DFT results

formula & space group & system & theory & remark & result & measured \\
\hline
MnFe3Ni4 intermetallic & P2/m, #10 & +1.5% biaxial strain in the (001) plane, other dimensions held & CHGNet 0.3.0 (machine-learned potential) & - & energy relative to the unstrained cell 3.457 meV/atom; mean in-plane stress, positive in tension 3.277 GPa & - \\
Pb5STe4 & I4/mmm & +2% biaxial strain in the (001) plane & AM05 & - & volume 34.0 Å³/atom & - \\
platinum indium telluride (Pt8In2Te) & P4/mmm, #123 & -3% biaxial strain in the (001) plane & GGA-PBEsol & - & strain normal to the (001) plane 4.330 % & - \\
Ag6S2HCl & C2, #5 & - & PET-OMat-S (machine-learned potential) & - & lowest optical phonon at the zone centre (negative if imaginary) -194.9 cm⁻¹ & - \\
2H-barium manganite & P63/mmc, #194 & no spin & AM05 & doubtful: it includes the strain energy of another functional's geometry & energy relative to the ferromagnetic start 416.8 meV per Mn atom & - \\
Zn3B2Ge3C2 & P-6m2 & - & DFT-LDA & - & density of states within about 0.2 eV of the Fermi level 0.208 states/eV per atom & - \\
indium nickel fluoride (InNi3F7) & Imma, #74 & - & PBE+U & - & volume 13.1 Å³/atom & - \\
3R-MoSSe & R3m & - & PBE0@PBE & - & theoretical smallest direct gap 2.878 eV & - \\
indium gallium aluminum nitride (In2GaAlN4) & Pm, #6 & +1% uniaxial strain along [010] & r²SCAN & - & lattice constant a 5.471 Å; lattice constant b 3.370 Å; lattice constant c 5.760 Å; density 5.980 g/cm³; mean distance to the nearest neighbour 1.966 Å; shortest distance from Al to its first shell of neighbours 1.861 Å & - \\
double perovskite MgGd2TiO6 & - & - & PBE+U & - & largest spin moment on one atom 6.840 μB & - \\
cadmium zinc oxide (CdZn3O4) & Pm, #6 & +1.5% biaxial strain in the (001) plane & r²SCAN & - & theoretical band gap 0.68 eV & CdZn3O4 (alloy, P63mc): band gap 2.46 eV (film, near-band-edge luminescence) \\
BaSrTiZrO6 & F-43m & -2.4% biaxial strain in the (001) plane & GGA-PBEsol & - & density 5.971 g/cm³; mean distance to the nearest neighbour 2.118 Å; shortest distance from Sr to its first shell of neighbours 2.792 Å; longest distance from Sr to its first shell of neighbours 2.848 Å; strain normal to the (001) plane 1.485 % & - \\